DFT results

A neutral vacant carbon site (Va_{C}) (site 2 of 3) in hafnium niobium carbide Hf3Nb2C5 (#12) (30-atom supercell, referenced to the pure elements) was studied in r²SCAN, where its formation energy equals 1.36 eV.

As measured, GeCrTe3 (R-3) has an ordered moment of 3 μB (layered van der Waals crystal, ferromagnetic, single crystal, for Cr, 10 K, magnetization). Within r²SCAN+rVV10, GeCrTe3 (#148) is found to have a directionally averaged hole effective mass (harmonic mean) of 0.413 m_0 and a max. atomic spin moment ms of 3.314 μB.

Within HSE06@PBE, a (010) film of Hg2ZnTe3 (about 13 Å thick ({110} on the underlying cubic axes)) is found to have an ionization potential (IP) of 5.22 eV.

the indium silver gold oxide InAg2AuO2 (#11) was studied in r²SCAN, where its DOS near EF (about ±0.4 eV) equals 0.120 states/eV per atom.

In3Al5P6As2 (#5) was studied in GGA-PBE, where its me* equals 0.39 m_0.

Within PBE+D3(BJ), the tungsten hafnium rhenium selenide WHf2ReSe8 (#25) is found to have a formation energy from the elements of -0.75 eV atom⁻¹.

A neutral scandium antisite on the silicon site (Sc_{Si}) in thortveitite (Sc2Si2O7) (33 atoms/cell) was studied in HSE, where its computed widest band gap in the vicinity of the Fermi level equals 5.347 eV, its computed occupied-unoccupied gap equals 0.959 eV, its total spin magnetic moment of the cell equals 1 μB and its max. atomic spin moment ms equals 0.450 μB.

Within LDA (VWN), a (001) slab of fcc Cu (film 10.7 angstroms in thickness) (remark: doubtful) is found to have a DOS near EF (about ±0.2 eV) of 0.330 states/eV per atom.